Computed values

Formula & Space group & Case & Functional & Remark & Maximum zone-center phonon frequency (no LO-TO splitting) [cm^-1] & observed \\
\hline
L12 Mg3In & Pm-3m & - & PBE & without LO-TO splitting & 230 & - \\
NbLiTeO6 & R3, rhombohedral & - & PET-OMat-S (machine-learned potential) & without LO-TO splitting & 842 & - \\
TaSe2 & - & two-dimensional crystal, +1% in-plane uniaxial strain perpendicular to the shortest lattice vector & PBE & without LO-TO splitting & 252 & - \\
ZrS2 & P-3m1, trigonal & - & PBE+D3(BJ) & without LO-TO splitting & 324 & highest zone-centre phonon 332.7 cm⁻¹ (1T trigonal (phase I), powder, Raman scattering) \\
PbHg2Se2Te & Immm, orthorhombic & - & WC & without LO-TO splitting & 148 & - \\
wurtzite AlAs & P63mc & on the lattice of GaAs & MACE-MPA-0 (machine-learned potential) & without LO-TO splitting & 323 & unstrained AlAs (zinc blende, F-43m): highest zone-centre phonon 363 cm⁻¹ (Raman) \\
VNbN2 & P3m1, trigonal & - & PET-OMAD-S (machine-learned potential) & without LO-TO splitting & 652 & - \\
Au2PdPt & P2/m, monoclinic & - & SevenNet-0 (machine-learned potential) & without LO-TO splitting & 141 & - \\